Computed values

Compound  Symmetry  Case  measured  Theory  Remark  Highest zone-center phonon frequency [cm⁻¹]
SrAg2Sn3  P6/mmm  -  -  DFT-HSE06  without LO-TO splitting  170
γ′-Co3Ti  -  +0.75% equibiaxial strain in (001)  -  DFT-r2SCAN  doubtful; without LO-TO splitting  302
BGaIn4Sb6  C222, no. 21  -  -  DFT-PBEsol  without LO-TO splitting  454
AgBrCs2  R3m, no. 160  -  -  MACE-MPA-0 (machine-learned potential)  without LO-TO splitting  64
FH4N  P-43m, no. 215  -  FH4N (P63mc): highest zone-centre phonon = 2876 cm⁻¹ (powder, Raman spectroscopy)  SevenNet-0 (machine-learned potential)  without LO-TO splitting  3015
AuCs  Fm-3m, no. 225  -  -  DFT-HSE06  without LO-TO splitting  47
HfMgO6Y2  R-3, no. 148  lattice fixed to that of MgLa2HfO6  -  DFT-r2SCAN  without LO-TO splitting  658
In2NTi6  P4/mmm, no. 123  -  -  MACE-MPA-0 (machine-learned potential)  without LO-TO splitting  340
CdHgSTe  R3m, no. 160  -1.2% equibiaxial strain in (10-10)  -  DFT-PBEsol  without LO-TO splitting  283
Ge4HfTi  Amm2, no. 38  +2.4% equibiaxial strain in (001)  -  DFT-PBEsol  without LO-TO splitting  235
Li7O2Cl3  I4/mmm  -  -  DFT-PBEsol  without LO-TO splitting  594
AlNiRh2  P4/mmm, no. 123  -  -  DFT-r2SCAN  without LO-TO splitting  325
Ge2O7Y2  C2/m, no. 12  (001)-plane biaxial strain: +2%, cell clamped out of plane  -  DFT-PBEsol  without LO-TO splitting  898
AsGa6P2Sb3  P3m1, no. 156  +3.6% strain along [0001], no Poisson relaxation  -  GAM  without LO-TO splitting  317
CaSe3Sn2  Immm, no. 71  sheared by +2.25% between the [001] and [010] axes  -  DFT-PBEsol  without LO-TO splitting  186
Al2Te3  Cc  at 2 GPa  -  r2SCAN+D3(BJ)  without LO-TO splitting  374